First-principles data

| Formula | Symmetry | Case | Theory | Remark | Result | expt. |
|---|---|---|---|---|---|---|
| rubidium hexaiodoplatinate (Rb2PtI6) | Fm-3m | - | r²SCAN | - | lattice constant a 11.38 Å; density 5.088 g/cm³; mean distance to the nearest neighbour 2.990 Å; mean distance from Rb to its 12 nearest neighbours 4.025 Å | a = 11.217 Å (diffraction) |
| InGaAsP | Pmm2 | neutral Ga-on-As antisite (next to 4 Ga), 24-atom cell | PBE0 | - | calculated widest gap near the Fermi level 0.656 eV; calculated gap between filled and empty levels 0.000 eV; net spin moment of the cell 0.000 μB; largest spin moment on one atom 0.000 μB | - |
| Ni2InSb | Pmn2_1 | - | GGA-PBEsol | - | density of states within about 0.2 eV of the Fermi level 0.386 states/eV per atom | - |
| RuPt | P-6m2 | - | LDA | - | density of states within about 0.2 eV of the Fermi level 1.390 states/eV per atom; mean Fermi velocity 3.571 10⁵ m/s | - |
| hafnium monosilicide (HfSi) | - | (10-10) film, thickness ~13 Å, Pt replacing the outermost Si atoms | GGA-PBE | - | work function 4.18 eV | - |
| ordered Ta0.5Nb0.5C | R-3m | - | LDA | - | volume 10.8 Å³/atom | - |
| rock-salt scandium mononitride | Fm-3m | neutral Sc-site vacancy (VSc), 32-atom supercell, N-rich conditions | r²SCAN | doubtful: it includes the strain energy of another functional's geometry | formation energy 5.65 eV | - |
| 4H-silicon carbide | - | Si-site Al (AlSi) (site 1 of 2), 1 of 16 replaced | r²SCAN | - | lattice constant a 3.084 Å; lattice constant c 10.14 Å; mean distance from the doped site to its 4 nearest neighbours 1.975 Å; change in volume per atom 1.041 % | - |
| copper(II) oxide (CuO) | P4_2/mmc | O-site P (PO), 1 of 16 replaced | MACE-MPA-0 (machine-learned potential) | - | substitution energy 2.21 eV | - |
| WMoS2Se2 | Pm | - | r²SCAN+D3(BJ) | - | hole mass (harmonic mean over directions) 0.809 m_e | - |
| ordered Mg0.5Zn0.5Cl2 | - | Zn-site Cu (CuZn) in a sheet, x_Cu = 16.7% | HSE06+D3(BJ) | - | electron affinity 6.02 eV | - |
| Cd2PbHg3S3Se3 | P31m | - | LDA | - | density 6.948 g/cm³; mean distance to the nearest neighbour 2.554 Å; lattice constant a 7.446 Å; lattice constant c 6.803 Å; mean distance from Cd to its 4 nearest neighbours 2.513 Å; mean distance from Pb to its 4 nearest neighbours 2.832 Å | - |
| ordered ZnS0.5Se0.5 | P3m1 | (0001) biaxial strain, ε∥ = +1% | HSE | - | calculated widest gap near the Fermi level 2.605 eV; calculated gap between filled and empty levels 2.605 eV | - |
| GaInO3 (10-11) surface | R-3 | thickness t = 8.6 Å | GGA-PBE | - | electron affinity 5.15 eV | - |
| AuAgSn2 (10-10) surface | P-3m1 | thickness t = 14.9 Å | LDA | - | calculated band gap 0.00 eV | - |
| Al4InP3Sb2 | Cm | - | HSE | doubtful: it includes the strain energy of another functional's geometry | energy of mixing from In5P3Sb2 and Al5P3Sb2 in the Cm structure 10.30 meV/atom | - |